α-Zn3P2 (P42/nmc), -1.2% uniaxial strain along [001]
functional: PET-OMat-S+D3(BJ) (machine-learned potential)
volume per atom: 17.9 Å3/atom
experimental value: unstrained Zn3P2 (P42/nmc): volume 18.59 Å³/atom (diffraction)

Zr4Ta2SiC4 (C2/m)
functional: SevenNet-l3i5 (machine-learned potential)
volume per atom: 14.7 Å3/atom

zircon-type bismuth vanadate, +2.25% uniaxial strain parallel to [001]
functional: HSE06
volume per atom: 14.4 Å3/atom
experimental value: unstrained BiVO4 (I41/amd): volume 14.63 Å³/atom (diffraction)

BaB2HfO6 (R-3)
functional: rSCAN
volume per atom: 12.8 Å3/atom
experimental value: BaB2HfO6 (R3c): volume 13.00 Å³/atom (295 K, diffraction)

ε-niobium nitride, external pressure of 6 GPa
functional: PBEsol
volume per atom: 10.4 Å3/atom
experimental value: NbN (Fm-3m) at ambient pressure: volume 10.57 Å³/atom (diffraction)

tetragonal BeCAs2 (I-42d)
functional: PBE0-1/3
volume per atom: 14.8 Å3/atom

tetragonal aluminum selenide (Al2Se3) (I41md)
functional: r²SCAN
volume per atom: 27.8 Å3/atom
experimental value: Al2Se3 (Cc): volume 24.63 Å³/atom (diffraction)

orthorhombic NbMo2Pt2Al4 (C222), external pressure of 4 GPa
functional: SG4
volume per atom: 15.0 Å3/atom

CoPt4Ni3 (I4/mmm)
functional: PBEsol
volume per atom: 12.9 Å3/atom

RuCu2O5 (I4mm)
functional: r2SCAN+D3(BJ)
volume per atom: 16.0 Å3/atom

AuCu3-type ScGa3
functional: HISS
volume per atom: 16.8 Å3/atom
experimental value: volume 17.17 Å³/atom (diffraction)

In2AlGa2P4As (Cm), -1.2% uniaxial strain along [100]
functional: HSE06
volume per atom: 22.7 Å3/atom

orthorhombic Au2AlF5 (Immm)
functional: PBEsol
volume per atom: 13.1 Å3/atom

tetragonal MgPb4SSe4 (I4/m), (001) biaxial strain, ε = -1%
functional: HSE06
volume per atom: 26.7 Å3/atom

MnFe2Ni (P4/mmm), +0.8% biaxial strain in the (001) plane
functional: MACE-MPA-0 (machine-learned potential)
volume per atom: 11.3 Å3/atom

rhombohedral Pd6BiAs (R-3m), +1.5% uniaxial strain parallel to [0001]
functional: PBEsol
volume per atom: 16.0 Å3/atom

C6H22Br4N2Sn (P-1), at 4 GPa
functional: PET-MAD-S 1.6+D3(BJ) (machine-learned potential)
volume per atom: 9.3 Å3/atom

tetragonal RhAu3Cu4 (I4/mmm)
functional: PBEsol
volume per atom: 13.7 Å3/atom

hexagonal tantalum diboride, (10-10) biaxial strain, ε = -1.5%
functional: PBEsol
volume per atom: 8.9 Å3/atom
experimental value: unstrained TaB2 (P6/mmm): volume 8.90 Å³/atom (diffraction)

tetragonal Y2BiS2 (I4/mmm)
functional: MACE-MPA-0 (machine-learned potential)
volume per atom: 27.9 Å3/atom

rhombohedral Cu3AuSn6 (R-3m)
functional: PBEsol
volume per atom: 21.1 Å3/atom

tetragonal vanadium diarsenide (VAs2) (I4/mmm)
functional: HSE06
volume per atom: 14.8 Å3/atom

C6Cl4O2 (P21/c), at 4.5 GPa
functional: SevenNet-l3i5+D3(BJ) (machine-learned potential)
volume per atom: 13.6 Å3/atom
experimental value: C6Cl4O2 (P21/c) at ambient pressure: volume 17.01 Å³/atom (100 K, diffraction)

monoclinic Cr4Mo3 (C2/m), (001) biaxial strain, ε = +2.25%
functional: MS2
volume per atom: 13.5 Å3/atom